Simulation summary

Crystal & Symmetry & System & Theory & Work function Φ [eV] & measured \\
\hline
TiMoN$_{2}$ & - & (10-10) film, about 7 Å thick, with As for the outermost N & PBEsol & 4.90 & - \\
Au (110) surface & Fm$\bar{3}$m & 13.0 Å film & PBEsol & 5.06 & work function = 5.37 eV (fcc, (110) face) \\
hcp Ni & P63/mmc & (0001) surface, 16.1 Å film & vdW-DF-C09 & 5.05 & Ni (Fm-3m): work function = 4.9 eV (photoelectric) \\
NiAs-type CrSb (11$\bar{2}$0) surface & - & 4.0 Å film & PBE & 5.08 & - \\